Calculated properties

## europium(II) hydride (space group Pnma, #62), (010) surface plane, 5.4 Å slab
r²SCAN results
CBM depth below vacuum: 1.39 eV

## Ag₂SnSb (space group P2₁/m, #11), neutral Ag_Sn center, 32 atoms/cell
r²SCAN results
average outward displacement of the defect's nearest neighbors: -0.049 Å
largest displacement of a host atom: 0.219 Å

## TaSe3 (space group P21/m)
r2SCAN+rVV10 results
unit-cell edge length a: 9.900 Å
lattice parameter b: 3.505 Å
cell length c: 10.51 Å
lab value: a = 9.834, c = 10.421 Å (single crystal, 295 K, single-crystal X-ray diffraction, on the paper's own axes)

## Na₂AgBi₃ZrS₈ (space group C2/m, #12)
MACE-MPA-0 (machine-learned potential) results
incompressibility: 40 GPa

## ZnWF₆ (space group R3̄, #148)
PBEsol results
mean density of states in a window of roughly ±0.4 eV centred on EF: 1.011 states/eV per atom

## Al₆C₃N₂ (space group R3̄m, #166), H_N center, site fraction 1/8
BLYP results
remark: doubtful: it includes the strain energy of another functional's geometry
ΔE_sub: 4.53 eV

## Ba₃CaW₂O₆F₈ (space group P1, #1)
PBEsol results
remark: doubtful
average electron effective mass: 2.93 m0

## Ca₄ZnCdN₄ (space group Cmmm, #65)
PBEsol results
incompressibility: 85 GPa

## ZrTiMoCu (space group F4̄3m, #216), neutral Cu_Zr center, 32-atom simulation cell, with respect to the elemental phases
SevenNet-0 (machine-learned potential) results
energy of formation: 0.74 eV

## Ni₃In (space group P6₃/mmc, #194), Pb_In center, site fraction 1/6
r2SCAN+rVV10 results
remark: doubtful
net magnetic moment of the simulation cell (spin only): 3.81 Bohr magnetons

## LaPdAuGe₂ (space group P4/nmm, #129), (100) surface plane, 8.8 Å slab
HSE06 results
work function Φ: 4.09 eV

## Li₄SrBi₂ (space group R3̄m, #166)
r2SCAN+rVV10 results
harmonic average of the effective mass of holes over crystal directions: 0.221 m0